DFT results

Within PBEsol, HfN2STi in I4mm, #107 is found to have a B0 of 137 GPa.
InSb-IV in Cmcm, #63 (+1.2% uniaxial strain along [001]) was studied in r²SCAN (remark: without LO-TO splitting), where its highest-frequency Γ mode without LO–TO splitting equals 156 cm^-1. Experiment gives unstrained InSb (F-43m) a highest zone-centre phonon of 179.5 cm⁻¹ (300 K, THz-TDS and far-FTIR reflectivity).
Within r²SCAN, Ag3I4Li in I-42m, #121 (+3% biaxial strain in the (001) plane, other dimensions held) (remark: without LO-TO splitting) is found to have a highest-frequency Γ mode without LO–TO splitting of 226 cm^-1.
Within r²SCAN, Mg2NiRh in P4/mmm, #123 (remark: without LO-TO splitting) is found to have a highest-frequency Γ mode without LO–TO splitting of 344 cm^-1.